TlNiCsAs2 [Cmcm, orthorhombic] by r2SCAN+rVV10 → static ε_r 22.6
NiTb2BaO5 [Immm, orthorhombic] by DFT-r2SCAN (remark: 4f moments left out) → net spin moment 0.00 μ_B/atom
Rb2ScInO4 [P2/m] by DFT-HSE06 → volume per atom 15.1 Å³ per atom
NaP5 [P2_1/m, monoclinic] by DD-r2SCANH → DD-r2SCANH minimum direct gap minus fundamental gap 0.13 eV
PtTe [R-3m] by DFT-PBEsol → ρ_ph(300 K) along the most conductive axis 10.48 μΩ-cm, resistivity anisotropy ρ_max/ρ_min 1.91, ρ_ph(77 K) from Ziman's resistivity formula 2.53 μΩ-cm, relative temperature coefficient of the electron-phonon resistivity, d(ln ρ)/dT, at 300 K 0.346 % per K, τ_Drude(300 K) 9.8 fs, Drude plasma frequency ω_p from PBEsol 6.34 eV
Na3BP2 [R-3c, rhombohedral] by r2SCAN+rVV10 → volume per atom 22.2 Å³ per atom [expt.: Na3BP2 (P21/c): volume 23.12 Å³/atom (diffraction)]
NaI3Br3 [P1, triclinic] by a fit to the RPA's screening (on r2SCAN's bands) → range-separation parameter 1.08 Å⁻¹
SrTlPS4 [P2_1/m, monoclinic] by DFT-r2SCAN → electronic contribution to the dielectric constant 4.70
PdCs2Cl2F3 [I4/mmm, tetragonal] by DFT-r2SCAN → net spin moment 0.00 μ_B/atom
AgAcTe2 [P-42_1m, tetragonal] by r2SCAN+rVV10 → enthalpy of formation -1.14 eV/atom
Ruddlesden-Popper Ba2ZrO4 [I4/mmm] by DFT-r2SCAN → static ε_r 35.6
GaCrMoSc [P4_2/mmc, tetragonal] by DFT-HSE06 → theoretical minimum vertical gap between the valence and conduction bands 0.79 eV
MgEu3Si2O8 [P2_1/c, monoclinic] by DFT-r2SCAN (remark: the magnetic order is undecided) → maximum magnetic moment on an individual atom 6.78 Bohr magnetons, saturation magnetization 1.37 T
hexagonal K2SiF6 by r2SCAN, for one domain at 0 K → abs(d_33) 0.7 pC/N
α-Ga2O3, temperature: 300 by DFT-PBEsol → maximum directional κ_lat at T = 300 K from the phonon BTE with PBEsol force constants 16.29 W/(m·K), smallest principal value of the PBEsol BTE lattice thermal conductivity tensor at 300 K 13.87 W/(m·K), max/min anisotropy ratio of κ_lat at 300 K from Boltzmann transport calculations using the PBEsol functional 1.17, average κ_L at 300 K without isotope scattering (PBEsol, phonon BTE) 14.79 W/(m·K), average relative phonon linewidth at 300 K (PBEsol) 2.0 %, relative contribution of phonon coherences to the lattice thermal conductivity at 300 K (BTE, PBEsol) 4 %
TbSiBO5 [P3_1, trigonal] by DFT-r2SCAN → electronic contribution to the dielectric constant 3.22, lowest optic-mode frequency ω_opt,min 83 cm^-1, maximum phonon frequency ω_max at Γ (with NAC) 1169 cm^-1, width of the negative-permittivity region between 770 and 1250 cm⁻¹ 79 cm^-1
Cu2ZnAl2 [P-3m1] by DFT-PBEsol → enthalpy of formation -0.18 eV/atom
AlGaLa [P-6m2, hexagonal] by DFT-r2SCAN → 300 K resistivity of 8-nm-wide square nanowires calculated with the r²SCAN functional 53.2 μΩ-cm
La2Ir3Ge4 [Cmcm] by DFT-r2SCAN → density ρ 10.77 g/cm^3, energy relative to competing phases 4 meV per atom, cohesive energy E_c 5.85 eV/atom, total DOS at the Fermi energy 0.49 per eV per atom
Ni2Mg2LiSb2 [R3m, rhombohedral] by DFT-r2SCAN → phonon-limited resistivity at 300 K along the most conductive direction (r2SCAN) 9.38 μΩ-cm, resistivity ratio of the least conductive to the most conductive direction at the r2SCAN level 1.02, Ziman resistivity ρ_e-ph at T = 77 K (r²SCAN) 1.41 μΩ-cm, temperature coefficient of the phonon-limited resistivity at 300 K in r2SCAN 0.37 % per K, τ_Drude(300 K) 26.4 fs, unscreened plasma frequency ω_p from the r²SCAN functional 4.43 eV
Cs3Sb2I6Br3 [R3m, rhombohedral] by r2SCAN+rVV10 → net spin moment 0.00 μ_B/atom
D022 Al3Ti [I4/mmm, tetragonal] by DFT-PBEsol → resistivity of a square wire of width 8 nm at 300 K 27.4 μΩ-cm
tetradymite-type Sb2Te2S by DFT-r2SCAN → static ε_r 106.3
WLuSe2Br3 [P3, trigonal] by r2SCAN+rVV10 → density ρ 6.51 g/cm^3, energy relative to competing phases 19 meV per atom, cohesive energy E_c 4.68 eV/atom